Simulation summary

## monoclinic nickel phosphorus trisulfide in #12, +0.5% biaxial strain in the (001) plane
hybrid DFT (HSE06) results
calculated direct band gap: 2.981 eV
max. atomic spin moment ms: 1.502 μB
experiment: NiPS3 (C2/m): optical gap 1.8 eV (roughly, the onset of absorption above weak d–d peaks, between 10 and 400 K, by spectroscopic ellipsometry, on a single crystal); unstrained NiPS3 (monoclinic layered honeycomb, C2/m): ordered moment 1.05 μB (for Ni, quoted from earlier experiment)

## MoS2, sheet
hybrid DFT (HSE06) results
calculated energy band gap: 2.15 eV

## BeZnSe2 in P3m1
PET-MAD-S 1.6 (machine-learned potential) results
atomic volume: 20.0 Å³ per atom

## rhombohedral LaAgO3 in #167, started as R-3c
SevenNet-l3i5 (machine-learned potential) results
remark: without LO-TO splitting
highest phonon wavenumber at q = 0 (without LO–TO splitting): 484 1/cm